{"formula": "Al6As5P (010)", "sg": "No. 8", "case": "18.1 Å thick layer", "xc": "HSE06@PBE", "E_vac − E_VBM [eV]": 5.78}
{"formula": "Ga2Al2SnO8", "sg": "No. 12", "case": "neutral Ga vacancy defect, relative to the pure elements, supercell of 39 atoms", "xc": "DFT-LDA", "remark": "doubtful: it includes the strain energy of another functional's geometry", "E_form [eV]": 10.98}
{"formula": "Co2NiSi6 (100)", "sg": "No. 139", "case": "5.6 Å thick layer", "xc": "DFT-LDA", "work function Φ [eV]": 4.95}
{"formula": "L12 PdCu3", "sg": "No. 221", "case": "Pt replacing Pd, substitution level 1/8", "xc": "DFT (PBE)", "substitution energy [eV]": -0.14}
{"formula": "wurtzite AlP", "sg": "P63mc", "case": "(11-20) surface, 7.8 Å film", "xc": "DFT (PBE)", "γ_surf [J/m²]": 0.81}
{"formula": "SiGe", "sg": "P3m1", "case": "neutral H interstitial, 32-atom cell, Ge-rich", "xc": "DFT (PBE)", "remark": "doubtful: it includes the strain energy of another functional's geometry", "E_form [eV]": 1.63}
{"formula": "beta-Cu2HgI4", "sg": "I-42m", "case": "(101) surface, 5.4 Å film", "xc": "DFT (r2SCAN)", "calculated bandgap [eV]": 1.54, "measured": "Cu2HgI4 (I-42m): band gap 1.96 eV (film, optical measurement)"}
{"formula": "BP", "case": "(110) slab, roughly 10 angstroms thick", "xc": "DFT (PBE)", "unit-cell edge length a [Å]": 3.215, "b-axis length [Å]": 4.547, "average nearest-neighbour interatomic distance [Å]": 1.933, "z_max − z_min of the atomic positions [Å]": 8.305}